DFT results

We ran r2SCAN meta-GGA on the Ga₂Mo₃N₂(202̄1) surface [P6̄m2, No. 187] and found that its surface energy is 1.7 J/m².
We ran evGW0 from r²SCAN on TiV2O7 [Pa-3] and found that its least direct gap by evGW0 is 4.15 eV.
We ran r2SCAN meta-GGA on AgB₃O₅ [Pna2₁, No. 33] and found that its magnetic moment is 0.0 μB per atom.
When AlB₄Mn₃ [Pmmm, No. 47] (double counting: fixed, kelvin: 600) is calculated with r²SCAN+DMFT at 600 K with a fixed double counting, paramagnetic, the paramagnet's gap by DMFT is 0.0 eV.
We ran r2SCAN meta-GGA on CoFe₂P₃Re₂W [Pnma, No. 62] and found that its formation energy is -0.3 eV per atom.
When MgO [R3̄m, No. 166] is calculated with r2SCAN meta-GGA, the shear modulus is 124 GPa and the Young's modulus is 298 GPa. When MgO (Fm-3m) is measured, the shear modulus is 131 GPa and the Young's modulus is 332 GPa (polycrystal).
When AsCs₂Se₂ [C2/m, No. 12] is calculated with r²SCAN+rVV10, the formation energy is -1.0 eV per atom.
When Fe₄MnSi₃ [Cmcm, No. 63] is calculated with r2SCAN meta-GGA, the largest atomic moment is 3.36 μB, the magnetisation is 0.00 T, the size of the spin polarisation at Fermi level is 0.00 % and the lead of parallel spins over the best other order is -4 meV per magnetic atom. When Fe4MnSi3 (alloy, P63/mcm) is measured, the saturation moment per atom is 0.9523 μB (20 K, vibrating-sample magnetometry).